[revPBE] ordered Si0.5Sn0.5 (P63/mmc): D(E) averaged from about 0.2 eV below to about 0.2 eV above E_F = 0.502 states/eV per atom
[DFT (PBEsol)] Zr4Co7Ge6 (Im-3m): D(E) averaged from about 0.4 eV below to about 0.4 eV above E_F = 0.496 states/eV per atom
[PBE+U] K5Co2FeO6 (I-42d): magnetization M = 0.07 μ_B/atom
[DFT (PBEsol)] rhodium metal (Rh) (Fm-3m), at 2.5 GPa: D(E) averaged from about 0.2 eV below to about 0.2 eV above E_F = 1.240 states/eV per atom, mean magnitude of the group velocity on the Fermi surface = 6.322 10⁵ m/s, melting point = 2292 K; vs expt.: Rh (fcc, Fm-3m) at ambient pressure: melting point = 2239 K
[PET-OMAD-S (machine-learned potential)] CoNi2Si6 (I4/mmm), +2% uniaxial strain along [100]: volume = 12.9 Å^3/atom
[DFT (PBE)] TaVS5 (I4mm): ρ_calc = 2.918 g cm⁻³, average nearest-neighbor distance = 2.236 Å, cell length a = 6.320 Å, length of lattice vector c = 11.18 Å, average distance from the S site to its 2 nearest neighbors = 2.290 Å
[DFT (PBEsol)] TiZrGe (Cmcm): density of states at the Fermi level = 1.216 states/eV per atom
[DFT (r2SCAN)] Ba2BiTaO6 (Amm2): enthalpy of formation = -2.65 eV atom⁻¹
[DFT (r2SCAN)] ordered Sn0.25Si0.75O2 (C2/m), -0.5% biaxial strain in the (100) plane: volume = 8.7 Å^3/atom
[DFT (r2SCAN)] TiSiC2 (P3m1), +2% biaxial strain in the (0001) plane, other dimensions held: calculated min. direct gap = 1.712 eV
[rev-vdW-DF2] WNbSe3Te (P3m1), +2% biaxial strain in the (0001) plane: cell length a = 3.505 Å, length of lattice vector c = 12.99 Å, ρ_calc = 7.705 g cm⁻³, average nearest-neighbor distance = 2.624 Å, shortest center-to-vertex distance in the W coordination polyhedron = 2.572 Å, maximum distance from W to its first-shell neighbors = 2.744 Å
[DFT (PBEsol)] aluminium chloride (AlCl3), 2D sheet, +2% biaxial strain in its plane: frequency of the lowest Γ-point optical mode (negative values denote imaginary frequencies) = 103.5 1/cm
[MACE-MPA-0 (machine-learned potential)] ordered In0.75Ga0.25N (Pm), +3% uniaxial strain along [010]: volume = 15.1 Å^3/atom
[DFT-LDA] Fe2CoNi (P4/mmm), +1% biaxial strain in the (001) plane, other dimensions held (remark: doubtful): mean in-plane normal stress in the tension-positive convention = 5.155 GPa
[DFT (PBE)] Hg4S2SeTe (P3m1): volume = 30.4 Å^3/atom
[r²SCANh] CuMnO2 (P-1): max. atomic spin moment m_s = 3.758 μB; vs expt.: ordered moment = 3.05 μB (triclinic, magnetically ordered, powder, for Mn, earlier neutron diffraction)